C10H10Fe in P21/c, at 1 GPa by GW (G0W0 from HSE06) → calculated minimum direct band gap 5.414 eV
C6H6N4O2 in P-1, No. 2, biaxially strained by +1.5% in the (001) plane by HSE06+D3 → calculated minimum direct band gap 4.055 eV, elastic strain energy 0.229 meV per atom, average in-plane stress (tensile positive) 0.258 GPa
Kr in Fm-3m by DFT (LDA) → calculated minimum direct band gap 6.784 eV; vs experimental value: Kr (solid, Fm-3m): band gap = 11.6 eV (single crystal)
InGaS3 in Cmc21, +2.4% biaxial strain in the (010) plane by r2SCAN+D3(BJ) → calculated minimum direct band gap 1.963 eV; vs experimental value: unstrained InGaS3 (P61): band gap = 2.73 eV (imaging spectroscopic ellipsometry)
CS14 in R-3m, No. 166, under an applied pressure of 0.5 GPa by HSE06+D3 → calculated minimum direct band gap 3.674 eV, directionally averaged hole effective mass (harmonic mean) 2.436 m0
PtTi2S6 in C2/m, No. 12, under an applied pressure of 6 GPa by HLE17 → calculated minimum direct band gap 0.216 eV
ordered Hf0.5Zr0.5S1.75Se0.25 in P3m1, No. 156 by DFT (LDA) → calculated minimum direct band gap 0.952 eV
PdNa2I6 in R-3, No. 148 by DFT-PBEsol → calculated minimum direct band gap 0.728 eV
Cd3Be2Se4Te in Imm2 by evGW0@PBEsol → calculated minimum direct band gap 1.594 eV
ordered Sn0.5Ge0.5Se2 in P-42c, No. 112 by DFT-PBEsol → calculated minimum direct band gap 0.297 eV
Al4In2As3P3 in P3m1, No. 156 by r2SCANh → calculated minimum direct band gap 2.054 eV
InAl4Sb5 in Imm2 by revM06 → calculated minimum direct band gap 2.892 eV